We ran DFT (PBEsol) on LiHgSeH (R-3m) and found that its cell volume per atom is 17.9 Å³/atom. When Mo5Nb2 (C2/m) is calculated with HSE06 hybrid DFT, the bulk modulus is 259 GPa. We ran DFT (PBEsol) on Au6PdMg (I4/mmm) ((001) in-plane biaxial strain of -1.6%) and found that its average DOS within approximately ±0.2 eV of the Fermi level is 0.292 states/eV per atom and its mean in-plane stress σ∥ (positive = tensile) is -2.277 GPa. We ran DFT-LDA on Mn2PdAu3 (Cmmm) and found that its net spin moment is 0.00 μB per atom. When cubic perovskite TlNiF3 (Pm-3m) is calculated with r2SCAN+rVV10, the calculated energy gap is 2.72 eV. We ran DFT (PBEsol) on Pb6SnSTe6 (R3m) and found that its calculated energy gap is 0.38 eV. We ran r2SCAN meta-GGA on Cs2NaYbCl6 (Fm-3m) (+2.4% biaxial strain in the (001) plane, other dimensions held) (remark: 4f levels left out) and found that its calculated lowest direct bandgap is 5.987 eV. We ran PET-MAD-S 1.6 (machine-learned potential) on In2PAs (Pm) (+0.8% biaxial strain in the (001) plane) and found that its cell volume per atom is 27.3 Å³/atom. When Rb2K2ZnP2 (R-3m) is calculated with RS-DDH, the calculated lowest direct bandgap is 2.080 eV. When SrHfO3 (P63/mmc) is calculated with HSE06 hybrid DFT, the calculated lowest direct bandgap is 5.264 eV. Experimentally, SrHfO3 (Pnma) has a band gap of 6.1 eV (film, spectroscopic ellipsometry). When WSrO4 (P2/c) (+3% [001] uniaxial strain, lateral dimensions fixed) is calculated with mBEEF (remark: doubtful), the me* is 5.57 m_e. We ran DFT (PBEsol) on MnZnSnAgSe4 (C2) (uud spin arrangement) and found that its average DOS within approximately ±0.4 eV of the Fermi level is 0.287 states/eV per atom, its near-EF spin polarization is 0.12 %, its highest spin magnetic moment among all atomic sites is 3.837 μ_B and its energy relative to the solution from a ferromagnetic initial guess is 73.73 meV per Mn atom. We ran MACE-MPA-0 (machine-learned potential) on In3Cu5Ni4 (P3m1) (remark: without LO-TO splitting) and found that its top zone-centre optical mode is 205 1/cm. When IrNaS2 (P-3m1) is calculated with DFT-LDA, the elastic constant C13 is 44.69 GPa, the elastic constant C33 is 102.0 GPa, the elastic constant C44 is 29.95 GPa, the Voigt-Reuss-Hill Poisson ratio ν_VRH is 0.280, the longitudinal sound speed in the polycrystalline material is 4.576 km s⁻¹ and the polycrystalline shear wave velocity is 2.531 km s⁻¹. When Cr2TaHfC4 (R-3m) is calculated with r2SCAN meta-GGA, the net spin moment is 0.55 μB per atom. When delafossite CuGaO2 (R-3m) (+1.5% uniaxial strain along [11-20]) is calculated with DFT (PBEsol), the cell volume per atom is 11.0 Å³/atom. When unstrained CuGaO2 (R-3m) is measured, the volume is 11.32 Å³/atom (diffraction). We ran PBEsol+SOC on UCo2Ge2 (I4/mmm) and found that its average DOS within approximately ±0.2 eV of the Fermi level is 1.556 states/eV per atom, its highest spin magnetic moment among all atomic sites is 1.164 μ_B and its maximum absolute site-resolved orbital moment m_orb is 1.896 μ_B. When Ni4VTa (Pmmn) is calculated with r2SCAN meta-GGA, the ρ_calc is 10.67 g/cm³, the ⟨dNN⟩ is 2.476 Å, the a-axis length is 3.110 Å, the lattice parameter b is 7.720 Å, the lattice parameter c is 6.052 Å and the mean distance d_avg of the 12 nearest atoms from the Ta site is 2.647 Å. When Sn2GeSe6 (R-3) is calculated with DFT-LDA (remark: doubtful: the gap is so narrow that the bands may be inverted), the hole effective mass mh* harmonically averaged over directions is 0.377 m_e. We ran r2SCAN meta-GGA on MgLa2BaS5 (I4/mcm) (-1% strain applied along the [110] axis) and found that its hole effective mass mh* harmonically averaged over directions is 0.754 m_e, its strain energy per atom is 0.737 meV/atom and its σ (uniaxial, tension positive) is -0.908 GPa. We ran r2SCAN meta-GGA on ZnCo3Mn5Ta3 (P3m1) (remark: doubtful) and found that its average DOS within approximately ±0.4 eV of the Fermi level is 0.951 states/eV per atom, its near-EF spin polarization is -15.30 % and its highest spin magnetic moment among all atomic sites is 2.368 μ_B. We ran PET-OMat-S+D3(BJ) (machine-learned potential) on ordered Hg0.2Zn0.8S (I-4) and found that its ΔHf is -0.73 eV per atom. When TiZrHfTe6 (Cm) is calculated with rev-vdW-DF2, the average DOS within approximately ±0.2 eV of the Fermi level is 0.370 states/eV per atom. When C7H7NO2S4 (P2_1/c) is calculated with DFT-LDA, the calculated lowest direct bandgap is 1.354 eV. We ran SevenNet-l3i5 (machine-learned potential) on SnMg6Ba2Si2 (Cm) (remark: without LO-TO splitting) and found that its top zone-centre optical mode is 250 1/cm. When TaP (Fm-3m) is calculated with DFT-LDA, the longitudinal sound speed in the polycrystalline material is 5.312 km s⁻¹, the polycrystalline shear wave velocity is 2.733 km s⁻¹ and the elastic Debye temperature θD is 365.8 K. When W2TaS2Se4 (P3m1) (at 2 GPa) is calculated with r2SCAN meta-GGA, the average DOS within approximately ±0.2 eV of the Fermi level is 0.289 states/eV per atom. When CrZr5 (Cmmm) is calculated with r2SCAN meta-GGA (remark: doubtful: the cells may be in different spin or electronic states, so their differences needn't come from the stated change), the ρ_calc is 6.412 g/cm³, the ⟨dNN⟩ is 2.935 Å, the lattice parameter c is 3.536 Å and the mean first-shell distance at the Zr site is 3.232 Å. We ran r2SCAN+D3(BJ) on C7H9NO2S (P1) ((100) in-plane biaxial strain of -0.75%) (remark: doubtful) and found that its hole effective mass mh* harmonically averaged over directions is 3.586 m_e. We ran SOGGA on B19 PdTi (Pmma) (+1% [001] uniaxial strain, lateral dimensions fixed) and found that its calculated energy gap is 0.00 eV. We ran PET-OMat-S (machine-learned potential) on Sn2CuPd2Au (P3m1) (+1% strain applied along the [1-100] axis) and found that its strain energy per atom is -0.193 meV/atom and its σ (uniaxial, tension positive) is -0.280 GPa. We ran GLLB-SC on SeO2Cl2 (Fdd2) (at 4 GPa) and found that its me* is 0.70 m_e.